Compound & Symmetry & Case & Method & Atomic volume [Å³ per atom] & measured \\
\hline
K2Fe2GeAs4 & P42/mcm & - & DFT (r2SCAN) & 24.8 & - \\
PbZr5Te3Se & P1 & ISPIN = 1 & DFT (r2SCAN) & 23.8 & - \\
ThZnBiN & P4/nmm & - & DFT (r2SCAN) & 22.1 & - \\
NiFe3O5F & P21 & - & r2SCAN+U & 10.2 & - \\
IrSBr & F-43m & - & DFT (PBE) & 24.3 & - \\
Th2Ni17 & R-3m & - & DFT (r2SCAN) & 12.5 & Th2Ni17 (P63/mmc): volume 13.00 Å³/atom (diffraction) \\
K4NiSn4 & P42/n & - & DFT (r2SCAN) & 35.9 & - \\
CsMnAs & P4/nmm & - & DFT (r2SCAN) & 29.4 & - \\
Tl2OsBr6 & I4/mmm & - & r2SCAN+rVV10 & 29.3 & - \\
Mn2VF6 & R3 & - & r2SCAN+U & 13.8 & - \\
Li2BaMg2Si2 & R-3m & - & DFT (PBE) & 22.5 & volume 22.52 Å³/atom (293 K, diffraction) \\
Y2Tc2O7 & Fd-3m & - & DFT (r2SCAN) & 12.1 & - \\
CaCu2TeBr2 & C2/m & - & HSEsol & 26.8 & - \\
Ag3F13 & P1 & - & DFT (PBE) & 17.8 & - \\
NiCoFeO4 & Imma & - & r2SCAN+U & 10.2 & - \\
V4B5C & Cmcm & - & DFT (r2SCAN) & 8.3 & - \\